First-principles data

Task: estimate the SCAN result for scandium gallium aluminum nitride (ScGaAlN3) [I4mm] (at a pressure of 8 GPa).
Answer: calculated Eg 1.2 eV

Q: What does PBEsol give for calcium tin telluride (CaSnTe2) [P4/mmm]?
A: The compression modulus is 44 GPa.

Task: estimate the LDA+SOC result for COSe [R3m].
Answer: calculated Eg 4.0 eV

Task: estimate the r²SCAN+D3(BJ) result for ZnN6 [P21/c].
Answer: unit cell dimension a 3.441 Å, b 16.09 Å, length of lattice vector c 7.316 Å, ρ_calc 2.632 g/cm^3, mean nearest-neighbour distance 1.278 Å and conventional unit cell angle β 111.5 deg
When it is measured, a = 3.459, b = 16.261 Å (experimental cell quoted from ICSD 430428, on the paper's own axes).

Task: estimate the r²SCAN result for manganese gallium germanide (MnGaGe) [P4/nmm] (biaxial ε∥ = -1.2%, (100) plane).
Answer: magnetic moment 1.0 μB/atom
When unstrained MnGaGe (P4/nmm) is measured, the net moment is 0.553 μB/atom (at 4.2 K, from the saturation magnetisation).

Task: estimate the HSE06 result for ordered Al0.25In0.75Sb0.25As0.75 [Pm].
Answer: formation enthalpy -0.3 eV/atom

Task: estimate the r²SCAN result for GaIn4As5 [Cm].
Answer: mean bond length between the In site and its 4 nearest neighbours 2.638 Å

Task: estimate the PBEsol result for lanthanum zirconium silicide (LaZrSi) [P4/nmm].
Answer: lowest optical phonon frequency at Γ (imaginary shown as negative) 71.85 cm⁻¹

Q: What does B3LYP+SOC give for Ba2CdSb2 [Cmc21]?
A: The average volume per atom is 40 Å³/atom.

Task: estimate the r²SCAN result for CuAl2Si [P63/mmc] (remark: doubtful).
Answer: lowest optical phonon frequency at Γ (imaginary shown as negative) -92.03 cm⁻¹

Task: estimate the r²SCAN+D3(BJ) result for thortveitite-type In2Ge2O7 (biaxial ε∥ = +1.5%, (001) plane).
Answer: average volume per atom 13 Å³/atom
Measurements on unstrained In2Ge2O7 (C2/m) find a volume of 12.73 Å³/atom (300 K, diffraction).

Q: What does PBEsol give for ordered ZnS0.25Te0.75 [Cm]?
A: The average volume per atom is 26 Å³/atom.

Q: What does LDA give for B2 CdO?
A: The average volume per atom is 12 Å³/atom.
Measurements on CdO (Fm-3m) find a volume of 12.94 Å³/atom (diffraction).

Task: estimate the rVV10 result for gallium aluminum bismuth arsenide (Ga3AlBi3As) [Pm] (in the Ga3AlSb3As lattice).
Answer: density of states within about 0.2 eV of the Fermi energy 0.077 states/eV per atom

Task: estimate the MS-PBEl result for SrPdNi4 intermetallic [P-6m2].
Answer: magnetic moment 0.4 μB/atom

Task: estimate the HSE06 result for Nb6AlSn intermetallic [Pm-3].
Answer: average volume per atom 18 Å³/atom